Calculated properties

| Crystal | Space group | Theory | Remark | Highest zone-center phonon [cm⁻¹] | experimental value |
|---|---|---|---|---|---|
| SrAu2Ge2 | I4/mmm | DFT (r2SCAN) | without LO-TO splitting | 217 | - |
| Ca3SeS2 | Immm | DFT (r2SCAN) | without LO-TO splitting | 246 | - |
| Y2AgAuS4 | P-6m2 | r²SCAN+rVV10 | has imaginary modes; without LO-TO splitting | 409 | - |
| In3GaO6 | Cmc21 | DFT (r2SCAN) | without LO-TO splitting | 691 | - |
| AgGaSeS | Cc | DFT (r2SCAN) | without LO-TO splitting | 346 | - |
| Ca2(C2O4)Cl2·2H2O | C2/m | DFT (r2SCAN) | without LO-TO splitting | 3480 | highest zone-centre phonon = 3351 cm⁻¹ (powder, FTIR in KBr pellet) |
| AuGaTe | P21/c | r²SCAN+rVV10 | without LO-TO splitting | 247 | - |
| Ca5Ta4O15 | P-3m1 | DFT (r2SCAN) | has imaginary modes; without LO-TO splitting | 943 | - |